DFT results

rock salt silver bromide [Fm-3m] | PET-MAD-S 1.6 (machine-learned potential) | volume 24.3 Å³/atom [expt.: volume 24.04 Å³/atom (diffraction)]
ZrTiCoPd [P4mm], (110) surface, 4.2 Å film | HISS | calculated band gap 0.00 eV
In3Ga2As4Sb [Cm], (010) surface, 4.2 Å film | DFT-HSE06 | calculated band gap 2.10 eV
SrFeCr2O8 [P-3] | DFT-PBEsol | density of states within about 0.4 eV of the Fermi level 0.265 states/eV per atom | spin polarisation near the Fermi level -97.42 % | largest spin moment on one atom 3.417 μB